Calculated properties

tetragonal NaLaZr₂O₆ (I-42m, tetragonal)
functional: DFT (PBE)
calculated minimum direct band gap: 3.758 eV

cubic InN (F-43m, cubic)
functional: PBE+D3
bulk modulus B0: 128 GPa
experimental value: InN (wurtzite, P63mc): bulk modulus = 139 GPa (X-ray)

monoclinic ZrO₂, (010) in-plane biaxial strain of -1.5%
functional: mBJ
calculated minimum direct band gap: 4.900 eV
experimental value: unstrained ZrO2 (monoclinic, P21/c): smallest direct gap = 5.3 eV (electron energy loss spectroscopy)

BaCaRuO4 (I4mm)
functional: DFT (PBEsol)
calculated band gap Eg: 0.00 eV

MnZrO3 (R3c)
functional: rigid-ion Morse (force field)
remark: not the ground state
bulk modulus B0: 177 GPa

cubic MnTe₂ (Pa-3, cubic)
functional: DFT (PBE)
spin polarization around the Fermi energy: -20.76 %
maximum atom-resolved spin moment: 3.434 μ_B
experimental value: ordered moment = 5 μB (cubic, for Mn, 4.2 K)

trigonal CdZn₅SeTe₅ (P3m1, trigonal)
functional: DFT (PBEsol)
bulk modulus B0: 49 GPa

tetragonal Fe₂Co₃Ni₃ (P4mm, tetragonal), (001) in-plane biaxial strain of +3%
functional: DFT (PBEsol)
ε⊥ (normal to the (001) plane): -3.661 %

orthorhombic GeS, +3% biaxial strain parallel to (100), zero out-of-plane strain
functional: PBE0
calculated band gap Eg: 2.75 eV
experimental value: unstrained GeS (orthorhombic, Pnma): band gap = 1.65 eV (direct)

WMoS2Se2 (P-6m2)
functional: GFN1-xTB (tight binding)
remark: doubtful: it relaxed to a cell whose proportions differ from the given one's by over 8%
stiffness matrix element C13: 10.69 GPa
stiffness matrix element C33: 90.31 GPa
stiffness matrix element C44: 12.07 GPa

rhombohedral InGaPAs (R3m, rhombohedral), (0001) in-plane biaxial strain of -2%
functional: DFT (PBE)
remark: doubtful: the gap is so narrow that the bands may be inverted
electron effective mass: 0.02 m_e

trigonal Pb₂MgS₂Se (P-3m1, trigonal), +3% biaxial strain parallel to (0001), zero out-of-plane strain
functional: rev-vdW-DF2
remark: doubtful; without LO-TO splitting
highest-frequency Γ mode without LO–TO splitting: 322 1/cm

orthorhombic Sr₂HfTiO₆ (Pmm2, orthorhombic)
functional: SevenNet-l3i5+D3(BJ) (machine-learned potential)
mean atomic volume: 13.1 A^3/atom

C54 TiSi₂, -1% uniaxial strain parallel to [001]
functional: DFT (PBE)
largest Ti–ligand distance in the first coordination shell: 2.783 Å
mean ε_trans: 0.149 %

TiNi2Zn (Fm-3m)
functional: vdW-DF-C09
electronic DOS in a window of about ±0.2 eV centered on the Fermi energy: 0.748 states/eV per atom
average electron speed at the Fermi level: 3.581 10⁵ m/s

rhombohedral MgZnSnGeO₆ (R3, rhombohedral)
functional: DFT (PBEsol)
electron effective mass: 0.25 m_e

monoclinic Co₂CuAl₃ (C2/m, monoclinic), (001) in-plane biaxial strain of -2.4%
functional: DFT (PBE)
mean atomic volume: 12.4 A^3/atom

orthorhombic AuCuSn₈ (C222, orthorhombic), +1.6% uniaxial strain parallel to [010]
functional: DFT (PBE)
strain-induced change in total energy: 0.373 meV atom⁻¹
tension-positive uniaxial stress: 0.215 GPa

trigonal LiInS₂ (P3m1, trigonal)
functional: SevenNet-l3i5 (machine-learned potential)
lowest zone-centre optic mode frequency (negative when imaginary): -27.52 1/cm

Ti3AlN (Pm-3m), -3% uniaxial strain along [110]
functional: hybrid DFT (HSE06)
calculated band gap Eg: 0.00 eV

rhombohedral CoRu (R-3m, rhombohedral)
functional: DFT (PBEsol)
remark: not the ground state
mean atomic volume: 11.9 A^3/atom

cubic Al₃GaN₄ (Pm-3m, cubic)
functional: DFT (PBE)
calculated band gap Eg: 1.98 eV
experimental value: Al0.75Ga0.25N (alloy, wurtzite, P63mc): band gap = 5.25 eV (film, 300 K, deep-UV photoluminescence)

Sc2BiAlO6 (R3)
functional: SevenNet-0 (machine-learned potential)
G_VRH: 70.13 GPa
modulus of elasticity (Hill average): 180.4 GPa
stiffness matrix element C11: 271.6 GPa
stiffness matrix element C12: 126.8 GPa
stiffness matrix element C13: 81.74 GPa
stiffness matrix element C33: 182.1 GPa

A15 V₃Ge, (001) in-plane biaxial strain of -4.5%
functional: DFT (r2SCAN)
electronic DOS in a window of about ±0.2 eV centered on the Fermi energy: 0.935 states/eV per atom
strain-induced change in total energy: 59.15 meV atom⁻¹
mean in-plane stress σ∥ (positive = tensile): -18.10 GPa

hexagonal WO₃ (P6/mmm, hexagonal), (10-10) in-plane biaxial strain of -2%
functional: DFT (PBEsol)
c-axis lattice parameter: 3.732 Å
density ρ: 6.610 g cm⁻³
mean nearest-neighbour (NN) spacing: 1.882 Å
minimum first-shell distance around O: 1.866 Å
largest O–ligand distance in the first coordination shell: 1.908 Å
ε⊥ (normal to the (10-10) plane): 0.656 %
experimental value: unstrained WO3 (P21/c): density = 7.1369 g/cm³ (specific gravity); unstrained WO3 (P6/mmm): a = 7.298, c = 3.899 Å (diffraction)

monoclinic Rb₂Nb₄Cr₂O₁₃ (C2/m, monoclinic)
functional: PBE+U
mean atomic volume: 15.3 A^3/atom

hexagonal Sc₂O₂S (P6₃/mmc, hexagonal), +1.5% uniaxial strain parallel to [1-100]
functional: GW (G₀W₀@PBEsol)
calculated band gap Eg: 3.82 eV

tetragonal Ga₄NPAs₂ (P-42m, tetragonal)
functional: PET-OMat-S (machine-learned potential)
mean atomic volume: 19.6 A^3/atom

hexagonal W₂S₃Se (P-6m2, hexagonal), P-6m2 atomic arrangement with 15% mixed pairs
functional: GFN1-xTB (tight binding)
remark: doubtful: it relaxed to a cell whose proportions differ from the given one's by over 8%
energy relative to the P-3m1 ordering with 20% unlike pairs: -7.949 meV atom⁻¹

hexagonal GeSiC₂ (P-6m2, hexagonal), pressurized to 4 GPa
functional: rev-vdW-DF2
unit-cell edge length a: 3.154 Å
c-axis lattice parameter: 6.309 Å
density ρ: 3.811 g cm⁻³
mean nearest-neighbour (NN) spacing: 1.821 Å
minimum first-shell distance around Ge: 1.821 Å
largest Ge–ligand distance in the first coordination shell: 1.821 Å

tetragonal In₂GaAl₃P₆ (P-4m2, tetragonal), (110) in-plane biaxial strain of -1%
functional: DFT (PBEsol)
unit-cell edge length a: 3.957 Å
c-axis lattice parameter: 16.64 Å
density ρ: 3.610 g cm⁻³
mean nearest-neighbour (NN) spacing: 2.392 Å
minimum first-shell distance around Ga: 2.378 Å
largest Ga–ligand distance in the first coordination shell: 2.378 Å

orthorhombic Cd₂SSe (Amm2, orthorhombic)
functional: DFT-LDA
formation energy: -0.44 eV per atom